Ta₄Co₇Cu (C2/m), +1% biaxial strain in the (100) plane / MACE-MPA-0 (machine-learned potential) / volume: 12.9 A^3/atom
Hf₂RuVO₈ (Cmm2) / DFT (PBEsol) / volume: 11.2 A^3/atom
hexagonal-diamond Ge (P63/mmc) / DFT (PBEsol) / volume: 22.9 A^3/atom; vs observed: Ge (Fd-3m): volume 22.64 Å³/atom (298 K, diffraction)
TaVSe₅ (I4mm) / DFT (PBEsol) / volume: 36.1 A^3/atom
Ru₄GeSi₃ (R3), -1.2% uniaxial strain along [0001] / PET-OMat-S (machine-learned potential) / volume: 13.5 A^3/atom
BaSr2Zr3O9 (Cmmm) / DFT (PBE) / volume: 14.8 A^3/atom
BaPbSn2O6 (Amm2), +1% biaxial strain in the (001) plane / r2SCAN meta-GGA / volume: 14.1 A^3/atom
Sn₃STe₂ (I4/mmm) / DFT (PBE) / volume: 30.2 A^3/atom
Ga₄PSb₃ (Pmm2) / DFT (PBE) / volume: 27.5 A^3/atom
gallium(III) antimonide (GaSb) (R-3m), at 2 GPa / DFT-LDA / volume: 21.7 A^3/atom
copper aluminum dioxide (CuAlO₂) (I4mm), at 8 GPa / PBE+D3(BJ) / volume: 11.3 A^3/atom; vs observed: CuAlO2 (R-3m) at ambient pressure: volume 10.04 Å³/atom (diffraction)
Sr₂TiSnO₆ (I4/m), +1.6% uniaxial strain along [100] / DFT (PBEsol) / volume: 12.6 A^3/atom